crystal  space group  system  method  electron work function [eV]  expt.
orthorhombic VW  Cmmm, No. 65  (010) face  r2SCAN+rVV10  5.00  -
orthorhombic PaIr  Cmcm, No. 63  (010) face  DFT (r2SCAN)  4.02  -
tetragonal CaRu2Si2  I4/mmm, No. 139  (001) face  DFT (r2SCAN)  2.25  -
cubic LuNi2Ga  Fm-3m, No. 225  (110) face, spin polarisation off  DFT (r2SCAN)  3.37  -
orthorhombic AgHg  Pmma, No. 51  (011) face  DFT (r2SCAN)  4.24  -
cubic NiIn2  Fm-3m, No. 225  (111) face, spin polarisation off  r2SCAN+rVV10  4.29  -
monoclinic LaRhGe  P2_1/c, No. 14  (100) face  DFT (r2SCAN)  2.88  -
gamma-Ga  -  (131) face  DFT (r2SCAN)  4.18  Ga (Cmce): work function 4.2 eV
CoSbTe  P21/c  (100) surface, no spin  r2SCAN+rVV10  4.65  -
orthorhombic Ca2Ir2Ge  Immm, No. 71  (001) face  DFT (r2SCAN)  2.04  -
cubic Ba2PdBi  Fm-3m, No. 225  (210) face  r2SCAN+rVV10  2.32  -
CsRhPb4  P4/nbm  (001) surface  DFT-PBE  1.31  -
orthorhombic AcPt  Cmcm, No. 63  (111) face  DFT-PBE  2.89  -
rhombohedral CaLu3O2N2  R-3m, No. 166  (01-18) face  DFT-PBE  2.46  -
hexagonal BaLa2Cu6  P6/mmm, No. 191  (0001) face  DFT (r2SCAN)  1.95  -
hexagonal Nb3Os2CuSn3  P-62m, No. 189  (10-10) face  DFT (r2SCAN)  4.08  -
orthorhombic KNiAs  Pnma, No. 62  (101) face  DFT (r2SCAN)  2.20  -
Li2BaPt2  I4/mmm  (112) surface  DFT (r2SCAN)  3.48  -
C15 LaOs2  Fd-3m  (111) surface  DFT (r2SCAN)  2.35  -
orthorhombic BaRh  Pnma, No. 62  (101) face  DFT (r2SCAN)  2.01  -
hexagonal K2W3P3  P-6m2, No. 187  (11-20) face  DFT-PBE  3.27  -
cubic La2P  Fm-3m, No. 225  (111) face  r2SCAN+rVV10  2.43  -
LiPt2Ga  Fm-3m  (110) surface  DFT-PBE  4.48  -
trigonal Ba4Pt3Au  P-3m1, No. 164  (10-10) face  DFT (r2SCAN)  2.01  -